CdI2-type platinum diselenide ((0001) in-plane biaxial strain of +0.5%) was studied in DFT (PBE), where its DOS near EF (about ±0.2 eV) equals 0.231 states/eV per atom and its average electron speed at the Fermi level equals 4.806 10⁵ m/s.
Within DFT (PBEsol), CrTiCN in Cm, #8 is found to have a DOS near EF (about ±0.4 eV) of 0.401 states/eV per atom and a highest spin moment of any atom of 1.491 μB.
Fe3Co2 in Fmmm, #69 ((001) in-plane biaxial strain of +0.75%) was studied in DFT (PBEsol), where its calculated band gap Eg equals 0.0 eV.
Within PBE0@PBE, WMo3S5Se3 in Pm (+4.5% shear strain between [010] and [001]) is found to have a calculated band gap Eg of 1.9 eV.
Within GFN1-xTB (tight binding), Ag2Cl3 in R-3c, #167 (with the lattice vectors of Ag2Br3) is found to have a DOS near EF (about ±0.2 eV) of 1.397 states/eV per atom.
Within DFT (PBE), MgCdHg2Te4 in Pmm2 is found to have a volume of 36 Å³ per atom.
Within GW (G0W0@PBEsol), rock-salt cesium fluoride ((001) in-plane biaxial strain of +3%) is found to have a calculated band gap Eg of 8.1 eV. Measurements on unstrained CsF (Fm-3m) find a band gap of 9.9 eV.
Within DFT (PBE), a two-dimensional (2D) nanosheet of bismuth telluride iodide (ε_biax = +1.5% in plane) is found to have a calculated minimum vertical band gap of 1.774 eV.